- ordered Sn0.25Si0.75 (space group P-3m1, No. 164): PET-OMAD-S (machine-learned potential) V/N 23.2 Å³/atom
- Mo1 O8 V2 (space group Cmm2, No. 35), +1% biaxial strain in the (001) plane: DFT (r2SCAN) V/N 13.2 Å³/atom; vs lab value: unstrained Mo1 O8 V2 (Cmm2): volume = 13.18 Å³/atom (diffraction)
- Mg1 Nb2 O5 (space group Cmcm, No. 63): PET-OMAD-S (machine-learned potential) V/N 13.8 Å³/atom
- Al1 Ti1 Zn1 (space group Immm, No. 71): DFT-PBEsol V/N 15.1 Å³/atom
- Lu1 Ni2 Si2 (space group I4/mmm, No. 139), -1% uniaxial strain along [100]: hybrid DFT (HSE06) V/N 14.3 Å³/atom
- Hf2GaBi3 (space group P-4m2), -1.5% biaxial strain in the (001) plane: PET-MAD-S 1.6 (machine-learned potential) V/N 23.7 Å³/atom
- SrCaPt2Ga2 (space group P-3m1): MACE-MPA-0 (machine-learned potential) V/N 23.0 Å³/atom
- As2 Be1 Cs4 (space group R-3m, No. 166): MACE-MPA-0 (machine-learned potential) V/N 43.4 Å³/atom
- Cd1 Mo1 N2 (space group P6_3/mmc, No. 194): DFT-PBEsol V/N 11.1 Å³/atom
- C6 Mo1 Ta2 V3 (space group P4mm, No. 99): DFT-PBEsol V/N 9.9 Å³/atom
- Nb1 Si2 (space group Cmcm, No. 63): DFT-PBEsol V/N 14.8 Å³/atom; vs lab value: Nb1 Si2 (P6222): volume = 14.60 Å³/atom (diffraction)
- Cu1 In1 Ni2 (space group P4/mmm, No. 123): HSE03 V/N 13.1 Å³/atom
- H6 Mg2 Sr1 (space group P4/mmm, No. 123), at 16 GPa: N12 V/N 9.7 Å³/atom
- hexagonal-diamond Ge (space group P63/mmc), -2% uniaxial strain along [1-100]: optB88-vdW V/N 24.0 Å³/atom; vs lab value: unstrained Ge (Fd-3m): volume = 22.64 Å³/atom (298 K, diffraction)
- Al1 In4 N2 P3 (space group Cm, No. 8): DFT-PBEsol V/N 19.8 Å³/atom
- N6 Ta3 Ti1 V2 (space group R32, No. 155): DFT (r2SCAN) V/N 9.8 Å³/atom
- MgInCl3 (space group Pm-3m): SevenNet-0 (machine-learned potential) V/N 25.1 Å³/atom
- Bi2 Mg2 Sr1 (space group I4/mmm, No. 139): PBEsol+D3(BJ) V/N 28.6 Å³/atom
- TaRhPtCu (space group F-43m): WC V/N 14.6 Å³/atom
- C1 N2 Zn1 (space group R-3m, No. 166), -0.8% biaxial strain in the (11-20) plane: PET-MAD-S 1.6 (machine-learned potential) V/N 10.5 Å³/atom; vs lab value: unstrained C1 N2 Zn1 (I-42d): volume = 13.16 Å³/atom (293 K, diffraction)
- PdRuGe (space group P63/mmc): r2SCAN+D3(BJ)-ATM V/N 14.2 Å³/atom
- Ca2 I1 O6 Rb1 (space group R-3, No. 148): r2SCAN+D4 V/N 15.6 Å³/atom
- stannite Cu2ZnGeS4 (space group I-42m, No. 121): r2SCAN50 V/N 18.7 Å³/atom
- Al2 Mg1 Se4 (space group I-42m, No. 121): DFT (LDA) V/N 24.0 Å³/atom